| Formula | Space group | Case | measured | Method | Remark | Result |
|---|---|---|---|---|---|---|
| orthorhombic rubidium hafnium sulfide Rb2HfS3 | Cmcm, no. 63 | - | - | r2SCAN+rVV10 | - | ρ 4.11 g/cm³; decomposition energy (negative if stable) -74 meV/atom; atomisation energy per atom 4.66 eV per atom |
| MoO2F2 | Cc | - | MoO2F2 (phase not stated): density = 3.494 g/cm³ (298 K) | r²SCAN | - | ρ 3.61 g/cm³; atomisation energy per atom 5.01 eV per atom |
| CsCl-type TlI | Pm-3m | - | TlI (Cmcm): electronic permittivity = 7.7 (square of refractive index, labelled sodium D line) | r²SCAN | - | ε_inf 6.46 |
| tetragonal Ti2Pd2In intermetallic | P4/mbm, no. 127 | - | - | r²SCAN | - | transport spin polarization (negative if minority spins dominate) 0.0 %; lowest plasma frequency ωp along any direction 2.56 eV; maximum plasma frequency over all directions 5.12 eV; ρλ figure of merit 13.8 10⁻¹⁶ Ω m²; ρ × λ (best axis) 8.1 10⁻¹⁶ Ω m²; resistivity scaling figure of merit ρ0 × λ (worst axis) 21.4 10⁻¹⁶ Ω m² |
| tetragonal AsMg3NaSi | P4/nmm, no. 129 | - | - | HSE06 | - | E_form -0.5 eV per atom |
| Li8GeO6 | R-3 | - | - | a calculation of effective masses (r2SCAN on HSE06's structure, without spin-orbit coupling) | - | mh* along the lightest direction 3.07 mₑ; effective hole mass mh* along the direction of largest mass 5.19 mₑ; energy separation to the next band at the valence band maximum 0.09 eV; minimum energy separation to the next conduction band for states near the CBM 3.14 eV; minimum VB1–VB2 splitting over states near the VBM 0.00 eV |
| triclinic C2CaNa2O6 | P1, no. 1 | - | C2CaNa2O6 (Pbca): volume = 12.20 Å³/atom (296 K, diffraction) | PBEsol | - | average volume per atom 12 Å3/atom |
| orthorhombic Bi2I4O13 | P212121, no. 19 | - | - | r²SCAN | without LO-TO splitting | highest-frequency Γ mode without LO–TO splitting 813 cm⁻¹ |
| orthorhombic thallium neptunium sulfide TlNp2S6 | Immm, no. 71 | - | - | r²SCAN | - | average volume per atom 25 Å3/atom |
| orthorhombic sodium strontium nickel germanide NaSrNiGe | Cmcm, no. 63 | - | - | r²SCAN | - | net spin moment 0.0 μ_B/atom |
| tetragonal ordered Sr0.5Ca0.5Ga3 | I-4m2, no. 119 | - | - | r2SCAN+rVV10 | - | transport spin polarization (negative if minority spins dominate) 0.0 %; rms Fermi velocity 6.75 10⁵ m/s; lowest plasma frequency ωp along any direction 1.14 eV; ρλ figure of merit 26.0 10⁻¹⁶ Ω m²; ρ × λ (best axis) 18.1 10⁻¹⁶ Ω m²; resistivity scaling figure of merit ρ0 × λ (worst axis) 186.5 10⁻¹⁶ Ω m² |
| LiCuBe2 | Fm-3m | - | - | linear response in PBEsol | - | λep 0.46 |
| hexagonal LiMgGa intermetallic | P-62m, no. 189 | - | - | PBEsol | - | net spin moment 0.0 μ_B/atom |
| tetragonal bismuth indium selenide BiInSe2 | P4/mmm, no. 123 | - | - | r2SCAN+rVV10 | - | ρ 7.44 g/cm³; decomposition energy (negative if stable) 145 meV/atom; atomisation energy per atom 3.02 eV per atom; D(EF) 0.33 per eV per atom |
| tetragonal Ti2V3Ga3 intermetallic | I4/m, no. 87 | - | - | r²SCAN | - | ρ 6.32 g/cm³; atomisation energy per atom 4.37 eV per atom; D(EF) 0.64 per eV per atom |
| cubic YAu2Zn intermetallic | Fm-3m, no. 225 | - | - | r²SCAN | - | total solar absorptance of a smooth, flat surface 24 %; negative of the ratio of the real to the imaginary part of the permittivity at 633 nm 1.73; reflectance (633 nm) 78 %; visible light transmission (VLT) at 10 nm film thickness 44 % |
| orthorhombic BiBr3Ca2O2 | Cmcm, no. 63 | - | - | PBE+D3 | - | energy separation to the next band at the valence band maximum 0.52 eV; minimum VB1–VB2 splitting over states near the VBM 0.13 eV; average effective mass m* of the heavier charge carrier relative to that of the lighter one 3.66; average effective mass of the heavier carrier 2.39 mₑ |
| PdSe2 | Pa-3 | - | - | r2SCAN+rVV10 | - | E_form -0.3 eV per atom |
| monoclinic Cs2F5OV | Cm, no. 8 | - | - | HSE06 | - | calculated band-gap energy 4.9 eV |
| LuWSe2Br3 | C2 | - | - | r2SCAN+rVV10 | - | ρ 6.51 g/cm³; decomposition energy (negative if stable) 18 meV/atom; atomisation energy per atom 4.69 eV per atom |
| hexagonal CsPb3 intermetallic | P63/mmc, no. 194 | - | - | PBEsol | - | ρ 7.99 g/cm³; D(EF) 0.37 per eV per atom |
| trigonal As3Br3O3 | P31m, no. 157 | - | - | r2SCAN+D4 | - | ρ 3.45 g/cm³; decomposition energy (negative if stable) 71 meV/atom |
| hexagonal mercury tantalum sulfide Hg2Ta3S6 | P-6m2, no. 187 | - | - | r²SCAN | - | lowest of the three principal plasma energies 0.39 eV; total solar absorptance of a smooth, flat surface 65 %; negative of the ratio of the real to the imaginary part of the permittivity at 633 nm 0.00; reflectance (633 nm) 32 %; visible light transmission (VLT) at 10 nm film thickness 48 % |
| cubic calcium platinum hydride CaPtH3 | Pm-3m, no. 221 | - | - | r²SCAN | - | ρ(300 K) 6 μΩ-cm |
| monoclinic copper scandium telluride CuScTe2 | P21/m, no. 11 | temperature: 300 | - | self-consistent phonons (a learned potential corrected by r2SCAN, on DFT's structure as the potential relaxed it when warm) | - | static frequency of the softest supercell mode at 300 K from SCPH with an r2SCAN-corrected MLIP 29 cm⁻¹; static ω of the softest cell-doubling phonon (T = 300 K, SCPH, r²SCAN-corrected ML potential) 33 cm⁻¹; static ω(Γ) of the lowest optical branch at T = 300 K (SCPH, ML potential corrected to r2SCAN) 62 cm⁻¹; static frequency of the lowest zone-center optical phonon, if polar, at 300 K (SCPH, r2SCAN-corrected potential) 62 cm⁻¹; SCPH anharmonicity parameter σ at T = 300 K with an interatomic potential corrected to the r2SCAN level 0.27; mean atomic volume at 300 K by SCPH with an r²SCAN-corrected machine-learned force field 26.56 Å3/atom |
| hexagonal potassium tin antimonide KSnSb | P63mc, no. 186 | - | - | r²SCAN | - | net spin moment 0.0 μ_B/atom |
| orthorhombic palladium gallium silicide Pd3Ga5Si | Imm2, no. 44 | - | - | r²SCAN | - | net spin moment 0.0 μ_B/atom |
| beta-indium triiodide | - | - | - | r2SCAN+rVV10 | - | average volume per atom 43 Å3/atom |
| KTlSe | P-62m | element: K | - | a learned potential, harmonic, on a structure that the potential relaxed and DFT didn't | - | lowest Γ-point optical phonon frequency from a machine-learned potential (negative if imaginary) -33 cm⁻¹; ω_max(Γ) (MLIP, no LO-TO splitting) 122 cm⁻¹; minimum phonon frequency over cell-doubling q-points with a machine-learned interatomic potential (negative values denote imaginary frequencies) -38 cm⁻¹; largest imaginary phonon frequency from a machine-learning potential (given as negative, 0 if none) -38 cm⁻¹; upper limit of the phonon spectrum predicted by an ML potential 144 cm⁻¹ |
| Rh3Sn2 | P-6m2 | - | - | r²SCAN | - | ρ 10.15 g/cm³; atomisation energy per atom 4.85 eV per atom; D(EF) 0.835 per eV per atom |
| monoclinic potassium strontium bismuth oxide KSr3BiO6 | C2, no. 5 | - | - | r²SCAN | - | average volume per atom 18 Å3/atom |
| tetragonal Br2Cl4Cs2HgTl | I4/mmm, no. 139 | - | - | r2SCAN+rVV10 | - | net spin moment 0.0 μ_B/atom |